| compound | symmetry | case | measured | functional | remark | result |
|---|---|---|---|---|---|---|
| rhombohedral Cd5SSe3Te | R3m, No. 160 | -2.4% uniaxial strain along [11-20] | - | Stillinger-Weber (force field) | without LO-TO splitting | maximum zone-center phonon frequency (no LO-TO splitting) 357 1/cm |
| tetragonal Cs2SeI4 | I4/mmm, No. 139 | - | - | LAK | - | cell volume per atom 52.4 Å3/atom |
| ZnAt2 | I-42d | - | - | r2SCAN | - | orientationally averaged electronic relative permittivity ε_r,∞ 4.828; long-wavelength refractive index n_∞ averaged over polarisation directions 2.197; birefringence (n_e − n_o) 0.058 |
| MgCu2SiS4 | I-42m | +1.5% biaxial strain in the (001) plane | unstrained MgCu2SiS4 (Pmn21): volume 18.83 Å³/atom (293 K, diffraction) | mBEEF | - | cell volume per atom 18.9 Å3/atom |
| SrZnSb | C2/m | - | - | HSE06 | - | formation energy per atom -0.75 eV atom⁻¹ |
| rhombohedral SrZnO2 | R-3m, No. 166 | +2.4% biaxial strain in the (0001) plane | unstrained SrZnO2 (Pnma): volume 13.90 Å³/atom (diffraction) | r2SCAN | - | cell volume per atom 19.6 Å3/atom |
| monoclinic CaSiP2O8 | C2/m, No. 12 | - | - | PBEsol | - | isotropic shear modulus μ (Hill approximation) 70.15 GPa; Hill Young's modulus E_H 168.8 GPa; Poisson's ratio (Hill) 0.203; longitudinal sound velocity v_l (polycrystalline) 7.613 km/s; S-wave velocity of the polycrystalline material 4.647 km/s |
| rhombohedral ordered Mg0.25Zn0.75Te | R3m, No. 160 | - | - | HSE06 | - | ρ_calc 5.031 g/cm³; avg. NN distance r_NN 2.675 angstrom; unit-cell edge length a 4.394 angstrom; cell length c 43.29 angstrom; average distance from the Mg site to its 4 nearest neighbors 2.758 angstrom |